Formula & Symmetry & System & Functional & Remark & Result & lab value \\
\hline
C$_{5}$H$_{8}$F$_{4}$N$_{2}$O & C2/c, No. 15 & at 2 GPa & rVV10 & - & atomic volume 7.9 Å3/atom & C5H8F4N2O (C2/c) at ambient pressure: volume 9.04 Å³/atom (93 K, diffraction) \\
MgPd3Cu2 & P-3m1 & - & PBEsol & - & incompressibility 154 GPa & - \\
Sc$_{5}$CuSe$_{6}$S$_{2}$ & R3m, No. 160 & +1% biaxial strain in the (0001) plane & PBEsol & - & atomic volume 22.9 Å3/atom & - \\
Be$_{8}$HfTa$_{3}$ & Fmmm, No. 69 & - & r²SCAN & - & density of states N(E) averaged over approximately E$_{F}$ ± 0.4 eV 0.326 states/eV per atom & - \\
PtFe$_{15}$ & Pm$\bar{3}$m, No. 221 & -1% uniaxial strain along [001] & MACE-MPA-0 (machine-learned potential) & - & E$_{strained}$ − E$_{unstrained}$ 0.555 meV atom⁻¹; stress along the uniaxial loading direction (positive for tension) -1.479 GPa & - \\
Ca$_{2}$N$_{2}$Br & C2/c, No. 15 & - & r²SCAN & - & crystallographic density D$_{x}$ 3.447 g/cm³; ⟨d$_{NN}$⟩ 2.029 angstrom; unit cell dimension a 14.39 angstrom; b-axis lattice constant 3.963 angstrom; lattice constant c 6.507 angstrom; ∠(a, c) of the conventional cell 102.5 deg & - \\
beta-InSe & P63/mmc & -1% biaxial strain in the (0001) plane & r2SCAN+D3(BJ) & - & calculated energy gap 1.06 eV & InSe (P63/mmc): band gap 1.34 eV (as the energy of the lowest free exciton, at 17 K, by optical absorption, on a single crystal) \\
V5Pd & C2/m & -1.5% biaxial strain in the (001) plane & MEAM (force field) & doubtful: it relaxed to a cell whose proportions differ from the given one's by over 8% & atomic volume 13.9 Å3/atom & - \\
NpCuSbO & P4/nmm, No. 129 & - & PBEsol+SOC & - & density of states N(E) averaged over approximately E$_{F}$ ± 0.2 eV 1.448 states/eV per atom; maximum atom-resolved spin moment 2.996 Bohr magnetons; largest orbital moment magnitude on any atom 2.282 Bohr magnetons & - \\
Ga$_{2}$Al$_{4}$AsP$_{5}$ & P3m1, No. 156 & - & r²SCAN & - & formation energy per atom -0.65 eV/atom & - \\
SnSeTe & C2/m, No. 12 & -0.5% biaxial strain in the (100) plane & PBEsol & doubtful: the average over energy may be far from the value at the Fermi level itself, and can even change the other way & density of states N(E) averaged over approximately E$_{F}$ ± 0.2 eV 0.438 states/eV per atom & - \\
ScNbMnFe & P4$_{2}$/mmc, No. 131 & +1.5% biaxial strain in the (001) plane & AM05 & - & density of states N(E) averaged over approximately E$_{F}$ ± 0.2 eV 0.966 states/eV per atom; near-E$_{F}$ spin polarization -44.94 %; maximum atom-resolved spin moment 0.464 Bohr magnetons; E$_{strained}$ − E$_{unstrained}$ 6.525 meV atom⁻¹; mean biaxial stress (tension positive) 4.988 GPa & - \\
BaFePtP$_{2}$ & F222, No. 22 & -4.5% uniaxial strain along [110] & HSE06 & doubtful: it relaxed to a cell whose proportions differ from the given one's by over 8% & atomic volume 20.2 Å3/atom & - \\
wurtzite germanium carbide & - & - & r²SCAN & - & crystallographic density D$_{x}$ 5.893 g/cm³; ⟨d$_{NN}$⟩ 1.976 angstrom; unit cell dimension a 3.222 angstrom; lattice constant c 5.305 angstrom; smallest separation between any germanium atom and another atom 1.976 angstrom & - \\
CsLaSeTe & R3m, No. 160 & - & PBEsol & - & softest optical mode frequency at q = 0 (negative if unstable) 51.70 cm^-1 & - \\
RbKNaP & P6$_{3}$mc, No. 186 & - & SevenNet-l3i5 (machine-learned potential) & - & elastic modulus C$_{44}$ 10.12 GPa; VRH Poisson's ratio 0.276; longitudinal sound speed in the polycrystalline material 3.602 km s⁻¹; S-wave velocity of the polycrystalline material 2.003 km s⁻¹; Debye temperature from elastic constants 206.9 K & - \\